Computed values

| formula | space group | theory | remark | result | lab value |
|---|---|---|---|---|---|
| Na2WTcO6 | R3 | r2SCAN+rVV10 | - | calculated Eg^dir 1.90 eV | - |
| orthorhombic Bi2 Ca1 Te4 | Pnma | HSE06 | - | calculated Eg^dir 1.40 eV | - |
| cubic lithium barium fluoride | Pm-3m | HSE06 | - | calculated Eg^dir 8.75 eV | optical gap = 10.08 eV (single crystal, VUV absorption edge) |
| β-mercury sulfide | F-43m | HSE06 | - | calculated Eg^dir 0.39 eV | HgS (F-43m): optical gap = 0.54 eV (film, absorption edge from transmission and reflection) |
| cubic F6 Hg2 Mg2 S1 | Fd-3m | HSE06 | - | calculated Eg^dir 4.50 eV | - |
| rhombohedral ordered NaBr1.5Cl0.5 | R-3m | HSE06 | - | calculated Eg^dir 2.77 eV | - |
| tetragonal Na1 O2 Tb1 | I41/amd | HSE06 | 4f levels left out | calculated Eg^dir 5.56 eV | - |
| orthorhombic Au1 Rb1 Se1 | Cmcm | HSE06 | - | calculated Eg^dir 2.98 eV | - |
| orthorhombic Li1 Na1 Se2 Sn1 | Pmn21 | HSEsol | - | calculated Eg^dir 0.68 eV; density ρ 4.52 g cm⁻³ | - |
| rhombohedral Br6 Ge1 Hf1 | R3 | HSE06+D3 | - | calculated Eg^dir 3.65 eV; density ρ 5.02 g cm⁻³; energy relative to competing phases -28 meV/atom | - |
| orthorhombic Cu1 La1 Mg1 S3 | Cmcm | HSE06 | - | calculated Eg^dir 2.27 eV | - |
| RbPaS3 | Pm-3m | HSE06 | - | calculated Eg^dir 2.10 eV | - |
| monoclinic S1 Se1 Th1 | P21/m | HSE06 | - | calculated Eg^dir 1.20 eV | - |
| hexagonal ordered Li3Sb0.4As0.6 | P63/mmc | r2SCANh | - | calculated Eg^dir 2.45 eV; calculated SOC-corrected band gap 0.96 eV; density ρ 2.73 g cm⁻³; energy relative to competing phases 16 meV/atom | - |
| tetragonal Bi1 F1 O4 Pb3 | P4mm | HSE06 | - | calculated Eg^dir 3.30 eV | - |
| bridgmanite (magnesium metasilicate) | - | HSE06 | - | calculated Eg^dir 8.13 eV; density ρ 4.12 g cm⁻³; energy relative to competing phases 205 meV/atom | density = 4.11 g/cm³ (perovskite, 298 K); MgSiO3 (enstatite, Pbca): band gap = 8.8 eV (300 K, normal-incidence specular reflectance) |